DFT results

compound; symmetry; system; observed; method; remark; formation energy per atom [eV/atom]
TaNbAsP; Imm2; -; -; MACE-MPA-0 (machine-learned potential); -; -0.74
VTiO4; Pmc2_1; -; -; r²SCAN; doubtful: it includes the strain energy of another functional's geometry; -2.92
In4PSbAs2; Pmm2; -; -; PBEsol; -; -0.15
BiSbSTe2; R3m; -; -; r²SCAN+D4; doubtful: it includes the strain energy of another functional's geometry; -0.20
Si4GeC3; P3m1; -; -; SevenNet-l3i5 (machine-learned potential); doubtful: it relaxed to a cell whose proportions differ from the given one's by over 8%; -0.01
Hg5Cd2Te7; R3m; -; -; PET-OMat-S (machine-learned potential); -; -0.24
Y2O3; P2_1/m; -; Y2O3 (cubic, Ia-3): formation enthalpy = -1905 kJ/mol, or -3.949 eV/atom (thermochemical tables); SevenNet-0 (machine-learned potential); -; -3.51
SnGe2C3; Imm2; -; -; PBE; doubtful: it includes the strain energy of another functional's geometry; 0.57
rock-salt TiN; Fm-3m; -; formation enthalpy = -80.5 kcal/mol, or -1.75 eV/atom (face-centred cubic); PBEsol; doubtful: it includes the strain energy of another functional's geometry; -1.90
NiFeGe2; Pmn2_1; -; -; PBEsol; -; -0.25
MgS2; R-3m; -; -; PBEsol; doubtful: it includes the strain energy of another functional's geometry; -0.88
Ta2AgNaCs4S8; F222; -; -; PBE; doubtful: it includes the strain energy of another functional's geometry; -1.17
PbO; P4/nmm; -; formation enthalpy = -219.4 kJ/mol, or -1.137 eV/atom (litharge, 298.15 K); LDA; doubtful: it includes the strain energy of another functional's geometry; -1.19
Sr2TiSnO6; Fm-3m; -; -; SevenNet-l3i5 (machine-learned potential); -; -2.67
ordered Na0.75Li0.25Cl; P-43m; -; -; PET-OMat-S (machine-learned potential); -; -1.90
Zn4MgS4Se; R3m; -; -; PBE; -; -0.87
NbWS4; -; sheet; -; LDA; -; -1.07
Cd3SSe2; P-3m1; -; -; optB88-vdW; doubtful: it includes the strain energy of another functional's geometry; -0.57
WMoPb2O8; I-4; -; -; PBE; doubtful: it includes the strain energy of another functional's geometry; -1.87
vacancy-ordered double perovskite Cs2PbCl6; Fm-3m; -; -; PET-MAD-S 1.6 (machine-learned potential); -; -1.63
AlScGa4In2O12; P1; -; -; PBE; doubtful: it includes the strain energy of another functional's geometry; -2.04
TaNbN2; P-6m2; -; -; PBEsol; -; -1.32
ordered GaTe0.5Se0.5; P3m1; -; -; PBE+D3(BJ); -; -0.41
RhRu; C2; -; -; PET-OMAD-S (machine-learned potential); -; 0.02